DFT results

| formula | symmetry | case | lab value | theory | remark | result |
|---|---|---|---|---|---|---|
| vacancy-ordered double perovskite rubidium hexachlorohafnate | #225 | - | - | HSE | - | calculated bandgap energy 5.1 eV |
| cubic VZn$_3$ | #221 | - | volume 14.24 Å³/atom (diffraction) | WC | - | volume 13 A^3/atom |
| monoclinic Mg$_4$ZrSnO$_8$ | #10 | (001) biaxial strain, ε = +4.5% | - | HSE06@PBE | - | calculated direct band gap 4.659 eV |
| tetragonal LiBeP | #129 | (001) biaxial strain, ε = +0.5% | unstrained LiBeP (anti-PbFCl type, P4/nmm): density 1.98 g/cm³; unstrained LiBeP (P4/nmm): a = 3.617, c = 6.032 Å (diffraction) | GGA-PBE | - | cell parameter a 3.623 Å; cell parameter along the c axis 5.982 Å; mass per unit volume 1.984 g/cc; average nearest-neighbor distance 2.346 Å; d$_{min}$(P–first shell) 2.233 Å; first-shell P bond distance (max.) 2.233 Å |
| orthorhombic NiZnO$_4$ | #38 | - | - | DFT-LDA | - | E$_f$ -0.9 eV per atom |
| SiGe | Imm2 | - | - | r²SCAN+rVV10 | - | VRH shear modulus G 63.12 GPa; Young's modulus (Voigt–Reuss–Hill average) 152.3 GPa; ν$_{VRH}$ 0.207; empirically estimated Vickers hardness 9.531 GPa; v$_L$ (polycrystal) 6.577 km/s |
| gallium(III) antimonide (GaSb) | - | -2.4% [001] uniaxial strain | unstrained GaSb (zinc blende, F-43m): band gap 0.72 eV (300 K, optical absorption) | HSE06@PBE | - | calculated direct band gap 0.898 eV |
| monoclinic SnGeSi$_4$N$_8$ | #6 | - | - | PET-OMat-S (machine-learned potential) | - | volume 12 A^3/atom |
| L12 LaPd3 | Pm-3m | - | - | GGA-PBE | doubtful | mass per unit volume 10.05 g/cc |
| tetragonal Fe$_2$Ni | #139 | - | - | BLYP | - | density of electronic states g(E) within roughly 0.2 eV on either side of the Fermi level 0.747 states/eV per atom; average Fermi velocity 3.764 10⁵ m/s; spin polarisation near the Fermi level -29.49 %; largest atomic spin magnetic moment 2.481 Bohr magnetons |
| WC-type niobium(III) nitride | #187 | - | - | revPBE | doubtful: it includes the strain energy of another functional's geometry | relative energy (rocksalt phase = 0) -178.1 meV atom⁻¹ |
| monoclinic Hf$_3$ZrSe$_5$Te$_3$ | #6 | - | - | DFT-LDA | - | calculated bandgap energy 0.0 eV |